Calculated properties

## ordered In0.6Ga0.4Sb [#8]
PET-MAD-S 1.6+D3(BJ) (machine-learned potential) results
elastic-constant Debye temperature T_D: 213.8 K

## lithia (Li2O) [#224]
SevenNet-0 (machine-learned potential) results
V/N: 12.6 Å³/atom
experiment: Li2O (Fm-3m): volume = 8.18 Å³/atom (diffraction)

## TlSe-type thallium indium ditelluride
LDA results
calculated E_g: 0.47 eV
experiment: band gap = 0.86 eV (indirect)

## CuBiNF [#156]
WC results
remark: without LO-TO splitting
maximum zone-center phonon frequency (no LO-TO splitting): 639 cm⁻¹

## MgCdW2O8 [#3], at the lattice parameters of MgZnW2O8
PBE results
electron effective mass: 2.21 m_e

## Mn3Co [#123], under biaxial strain of +1% in the (001) plane
PBE results
remark: doubtful
calculated E_g: 0.00 eV

## Sc3TiN4 [#221], uniaxially strained by +1% along [111]
SevenNet-0 (machine-learned potential) results
V/N: 11.0 Å³/atom

## HfZrMoN3 [#156]
BLYP results
D(E) averaged from about 0.4 eV below to about 0.4 eV above E_F: 0.515 states/eV per atom